crystal & symmetry & system & functional & remark & calculated E$_g$^dir [eV] & experimental value \\
\hline
Ge$_2$SeTe & Pmc2$_1$ & - & rev-vdW-DF2 & - & 0.412 & - \\
SnSSe & P2$_1$/m & isolated sheet, 1 layer & HSE06@PBE & - & 1.872 & - \\
InAlPAs & R3m & (11$\bar{2}$0) surface plane, 16.3 Å film & r²SCAN+rVV10 & - & 1.538 & - \\
orthorhombic Sb$_2$Se$_3$ & - & - & rVV10 & - & 0.758 & smallest direct gap = 1.17 eV (orthorhombic, 298 K) \\
MgSn$_3$O$_4$ & Cm & isolated sheet, 1 layer & HSE06@PBE & - & 1.093 & - \\
SiO$_2$ & P2$_1$ & (100) surface plane, 13.0 Å film & PBE0@PBE & - & 4.747 & bulk SiO2 (P42/mnm): optical gap = 8.75 eV (single crystal, 290 K, optical absorption threshold) \\
γ-GaSe & R3m & - & rev-vdW-DF2 & - & 0.622 & band gap = 2.0 eV \\
SnGeS$_2$ & Cm & (010) surface plane, 3.9 Å film & HSE06@PBE & - & 2.034 & - \\
Cu2O & Pn-3m & - & HSE06 & - & 2.124 & band gap = 2.1 eV (298 K) \\
GeSi$_2$ & Imm2 & (010) surface plane, 5.9 Å film, hydrogen-capped & PBE & - & 1.518 & - \\
antifluorite K$_2$S & - & - & HSEsol & - & 3.415 & - \\
Cs$_4$PdNiSb$_4$ & C2/m & (010) surface plane, 7.6 Å film & PBE & doubtful: the cells may differ in a second way, such as a distortion that only some of them made, so their differences needn't come from the stated change & 0.736 & - \\
GaAl$_2$AsSb$_2$ & P3m1 & (11$\bar{2}$0) surface plane, 8.6 Å film & PBE & - & 1.175 & - \\
K$_2$MgCl$_4$ & I4/mmm & (100) surface plane, 9.8 Å film & HSE06@PBE & - & 6.246 & - \\
Na3AlGeSe & Ima2 & (010) surface, 20.6 Å film & PBEsol+D3(BJ) & - & 0.716 & - \\
ScAlN2 & R-3m & - & HSE06 & - & 3.927 & - \\
Bi2Te2Se & R-3m & - & PBE+D4 & doubtful: the gap is so narrow that the bands may be crossed or inverted & 0.076 & band gap = 0.3 eV (n-type) \\
LuScO$_3$ & P3m1 & (11$\bar{2}$0) surface plane, 5.1 Å film & LDA & - & 2.787 & - \\
chalcopyrite CuGaSe2 & I-42d & (110) surface, 8.0 Å film & HSE06+D3(BJ) & - & 1.987 & bulk CuGaSe2 (chalcopyrite, I-42d): band gap = 1.67 eV (direct) \\
Ga$_2$AlP$_3$ & I$\bar{4}$m2 & (100) surface plane, 3.9 Å film & HSE06@PBE & - & 2.913 & - \\
BiSb$_3$SeTe$_5$ & Cm & isolated sheet, 1 layer & PBE+D3 & - & 0.972 & - \\
Ca2NCl & R-3m & (11-20) surface, 9.0 Å film & r²SCAN+D3(BJ)-ATM & - & 1.478 & - \\
InScO$_3$ & P3m1 & - & HSE06 & - & 3.637 & - \\
TiZrO$_4$ & P$\bar{4}$2$_1$m & (100) surface plane, 9.5 Å film & vdW-DF-cx & - & 2.872 & bulk TiZrO4 (alloy, Pbcn): band gap = 3.65 eV (diffuse reflectance at room temperature) \\